Task: estimate the r2SCAN+U result for KNpSnCl6 (P-31c).
Answer: band centre from the valence band top (filled shells, Sn 5s) -5.03 eV, electrons per atom (filled shells, Sn 5p) 1.2, electrons per atom (filled shells, Cl 3p) 5.5 and band centre from the valence band top (filled shells, Cl 3p) -3.16 eV

Task: estimate the r²SCAN result for MgZr2Ga9 (P4/mmm).
Answer: reflectance (450 nm) 69 %, reflectance (550 nm) 66 %, reflectance (633 nm) 69 % and reflectance (650 nm) 69 %

Q: What does r2SCAN+rVV10 give for potassium hexabromoselenate (Fm-3m)?
A: The elastic constant (C11) is 27.3 GPa, the elastic constant (C12) is 14.6 GPa and the elastic constant (C44) is 12.5 GPa.
When it is measured, the C11 is 23.2 GPa (Brillouin scattering / ultrasonics), the C12 is 13.5 GPa (Brillouin scattering / ultrasonics) and the C44 is 9.3 GPa (Brillouin scattering / ultrasonics).

Q: What does r2SCAN+rVV10 give for Bi2O2(C4O4) (C2/m)?
A: The bulk over shear modulus is 2.41, the longitudinal sound speed is 3.60 km/s, the transverse sound speed is 1.86 km/s, the mean sound speed is 2.08 km/s, the Debye temperature is 260 K and the minimum lattice thermal conductivity is 0.72 W/(m K).

Q: What does r²SCAN give for La3O2N (Fddd)?
A: The mean Bader basin volume (La) is 20.6 Å³, the mean Bader basin volume (O) is 13.8 Å³ and the mean Bader basin volume (N) is 15.6 Å³.

Task: estimate the r2SCAN shifted to the HSE06 gap result for BaCuPdF6 (C2).
Answer: refractive index at long wavelengths 1.51, electronic permittivity 2.29, refractive index at 589 nm 1.53, birefringence at long wavelengths 0.043, birefringence at 589 nm 0.048 and Abbe number 57

Q: What does r²SCAN give for Np3Se4 (I-43d)?
A: The permittivity at 633 nm (ε1) is 6.5 and the permittivity at 633 nm (ε2) is 6.4.

Task: estimate the r2SCAN+rVV10 result for ScMgBi2 (R3m).
Answer: states at the Fermi level per eV per atom of its element (Sc 3d) 0.56, states at the Fermi level per eV per atom of its element (Bi 6s) 0.032 and states at the Fermi level per eV per atom of its element (Bi 6p) 0.59

Q: What does r2SCAN+rVV10 give for C4H12N6O3 (P-1)?
A: The shear modulus is 6.8 GPa, the Young's modulus is 17.7 GPa, the Poisson ratio is 0.30, the density is 1.50 g/cm³, the hydrostatic bulk modulus is 14.2 GPa and the universal anisotropy index is 1.2.

Q: What does r2SCAN+rVV10 give for AgZnGaSe3 (Cm)?
A: The volume is 23.8 Å³ per atom.

Q: What does r2SCAN+rVV10 give for Ba5As2O2 (Ima2)?
A: The elastic constant (C11) is 62.3 GPa, the elastic constant (C12) is 37.0 GPa, the elastic constant (C13) is 31.0 GPa, the elastic constant (C22) is 60.7 GPa, the elastic constant (C23) is 32.0 GPa and the elastic constant (C33) is 64.0 GPa.

Q: What does r2SCAN+rVV10 give for HfCuBi (Pmma)?
A: The formation energy is -0.17 eV per atom.